First-principles data

At the PBEsol level, Ni3In2Sb in P6/mmm shows a lowest optical-branch frequency at the BZ center (negative for an imaginary mode) of 59.93 cm⁻¹. At the optB88-vdW level, β-SeO2 in Pmc21 (-1.6% biaxial strain in the (001) plane) shows a ΔE vs. the undeformed cell of 2.029 meV/atom and a mean in-plane stress (negative in compression) of -1.293 GPa. At the r2SCAN+D3(BJ) level, InSbS3 in Cmc21 shows a calculated electronic band gap of 0.8 eV. According to PBEsol, Bi2VSbO8 in I-4 (at 20 GPa) has a mean atomic volume of 12 Å3/atom. According to PBEsol, Cd3HgTe4 in R3m (+2.25% uniaxial strain along [1-100]) (remark: doubtful: differences from other cells or methods may come from unequal k-meshes, smearings or other settings; without LO-TO splitting) has an ω_max(Γ) of 153 cm⁻¹. At the PET-MAD-S 1.6 (machine-learned potential) level, Ga6PAs2Sb3 in P3m1 shows an E_form of -0.3 eV per atom. According to r2SCAN, BeCdGeS3O in P1 (+1% biaxial strain in the (010) plane) has a calculated E_g (direct) of 2.406 eV. At the PBEsol level, Nb4W3Al in Pmmm shows a calculated electronic band gap of 0.0 eV. At the HSE06 level, Ga4AlP5 in I-4 (remark: without LO-TO splitting) shows an ω_max(Γ) of 438 cm⁻¹. At the PBEsol level, Ti2VSi2Ge in Cmmm shows a mean atomic volume of 14 Å3/atom. At the PET-OMAD-S+D3(BJ) (machine-learned potential) level, aluminum monosulfide in P6_3/mmc shows a mean atomic volume of 20 Å3/atom. According to PBEsol, PtNi in R-3m (+0.5% biaxial strain in the (11-20) plane) has a total magnetic moment per atom of 0.5 μB/atom. Experimentally, unstrained Ni0.5Pt0.5 (alloy, Fm-3m) has a saturation moment per atom of 0.22 μB (average moment per atom). At the PBEsol level, BaV2As2O11 in R-3m (on the lattice of BaTa2As2O11) shows a lowest optical-branch frequency at the BZ center (negative for an imaginary mode) of -570.5 cm⁻¹. At the r2SCAN+rVV10 level, GeSn3O4 in Amm2 shows a lowest optical-branch frequency at the BZ center (negative for an imaginary mode) of -74.35 cm⁻¹. According to r2SCAN, diindium tritelluride in I4_1md (remark: without LO-TO splitting) has an ω_max(Γ) of 201 cm⁻¹. According to LDA, Al8P5Sb3 in Pm (remark: doubtful: it includes the strain energy of another functional's geometry) has an E_form of -0.4 eV per atom. At the r2SCAN+SOC level, Rb2PdS2 in Immm (+1% uniaxial strain along [100]) shows a ΔE vs. the undeformed cell of 0.754 meV/atom and a uniaxial stress σ (positive in tension) of 0.911 GPa. According to PBEsol, RbLiHgSe2 in I-4m2 has a mean atomic volume of 26 Å3/atom. According to SOGGA, Y2NiAg in Amm2 (on the lattice of Y2PtAg) has a mean density of states in a window of roughly ±0.2 eV centred on E_F of 0.697 states/eV per atom and a mean carrier speed at the Fermi energy of 3.986 10⁵ m/s. According to r2SCAN, TaNb3Ni2 in Amm2 (-1.6% biaxial strain in the (100) plane) has a calculated electronic band gap of 0.0 eV. At the PBEsol level, CuAg2Al3S6 in C2 shows an E_form of -0.8 eV per atom. At the PET-MAD-S 1.6 (machine-learned potential) level, Nb2W2CN3 in P3m1 shows an elastic stiffness constant C44 of 218.3 GPa, a ν (Hill average) of 0.209, an aggregate compressional wave velocity V_P of 6.697 km s⁻¹, a transverse sound velocity v_t of the polycrystalline aggregate of 4.061 km s⁻¹ and a Debye temperature Θ_D from the average sound velocity of 607.8 K. According to r2SCAN, Pb2CaSbBr2Cl in P4/mmm has a theoretical density of 5.355 g/cm^3, a mean nearest-neighbor separation of 3.078 Å, a cell length a of 6.155 Å, a lattice parameter c of 6.314 Å and an average distance from the Pb site to its 6 nearest neighbors of 3.104 Å. At the PBEsol level, Rb2LaScS4 in P2/m shows a static dielectric constant κ of 16. At the PET-OMat-S (machine-learned potential) level, TlGa2Al3As6 in P3m1 (remark: without LO-TO splitting) shows an ω_max(Γ) of 352 cm⁻¹. At the rVV10 level, bismuth sulfide bromide in P2_1/m (+0.8% biaxial strain in the (100) plane) shows a calculated E_g (direct) of 1.512 eV. In experiments on BiSBr (Pnma), the smallest direct gap is 1.97 eV (nanostructure, diffuse reflectance). According to r2SCAN+D3(BJ), Sc3HF2Br3I3 in Cm has a H–neighbour distance averaged over the 3 closest atoms of 2.129 Å and a F–neighbour distance averaged over the 3 closest atoms of 2.215 Å. At the HSE06 level, AgGaGe5 in P4/mmm (remark: without LO-TO splitting) shows an ω_max(Γ) of 158 cm⁻¹. At the r2SCAN level, NiAuAg2 in R3m (remark: without LO-TO splitting) shows an ω_max(Γ) of 218 cm⁻¹. According to rSCAN, Ag2Se in P-3m1 has a mean density of states in a window of roughly ±0.2 eV centred on E_F of 0.166 states/eV per atom and a mean carrier speed at the Fermi energy of 3.696 10⁵ m/s. At the GAM level, CdI2-type vanadium diiodide in P-3m1 (+3% uniaxial strain along [1-100], other dimensions held) shows a maximum spin magnetic moment on a single atom of 2.810 μB. At the MACE-MPA-0 (machine-learned potential) level, Ru3Co2Al5 in P2/m shows a mean atomic volume of 13 Å3/atom.